Calculated properties

When GaAgCs2F6 [Fm-3m, #225] is calculated with DFT-r2SCAN, the volume is 17.0 A^3/atom.
We ran DFT-r2SCAN on orthorhombic perovskite NaSbO3 and found that its volume is 11.3 A^3/atom. When it is measured, the volume is 11.21 Å³/atom (diffraction).